{"formula": "Ti₃W₃Ge₂Si", "sg": "P-62m, #189", "xc": "DFT (PBEsol)", "remark": "without LO-TO splitting", "highest zone-center phonon [cm-1]": 479}
{"formula": "NiSn₂", "sg": "Pnnm, #58", "xc": "hybrid DFT (HSE06)", "remark": "doubtful: it relaxed to a cell whose proportions differ from the given one's by over 8%; without LO-TO splitting", "highest zone-center phonon [cm-1]": 239}
{"formula": "perovskite potassium metatantalate", "case": "-1.2% uniaxial strain along [001]", "measured": "unstrained KTaO3 (Pm-3m): highest zone-centre phonon 546 cm⁻¹ (single crystal, 300 K, hyper-Raman scattering)", "xc": "DFT (r2SCAN)", "remark": "without LO-TO splitting", "highest zone-center phonon [cm-1]": 566}
{"formula": "Pd₄AuSn", "sg": "C2/m, #12", "xc": "DFT (PBEsol)", "remark": "without LO-TO splitting", "highest zone-center phonon [cm-1]": 204}
{"formula": "Mg₂NiCu₃", "sg": "R-3m, #166", "xc": "DFT (r2SCAN)", "remark": "without LO-TO splitting", "highest zone-center phonon [cm-1]": 321}
{"formula": "ScCo4Zn", "sg": "F-43m", "xc": "DFT (r2SCAN)", "remark": "without LO-TO splitting", "highest zone-center phonon [cm-1]": 354}
{"formula": "nickel diarsenide (NiAs₂)", "sg": "C2/c, #15", "xc": "DFT (PBEsol)", "remark": "without LO-TO splitting", "highest zone-center phonon [cm-1]": 323}
{"formula": "ordered Zn₀.₅Cd₀.₅AlCl₄", "sg": "P1, #1", "xc": "HSE06+D3(BJ)", "remark": "without LO-TO splitting", "highest zone-center phonon [cm-1]": 550}